Computed values

formula; symmetry; functional; remark; result; measured
trigonal tellurium; -; DFT-LDA; without LO-TO splitting; ω_max(Γ) 126 cm⁻¹; highest zone-centre phonon = 142 cm⁻¹ (Raman)
Sc2InGa3N6; Amm2; DFT (PBE); -; "cell length a 4.497 angstrom; b-axis lattice constant 4.500 angstrom; unit-cell parameter c 13.10 angstrom; crystal density 6.239 g/cm³; average nearest-neighbour interatomic distance 2.113 angstrom"; -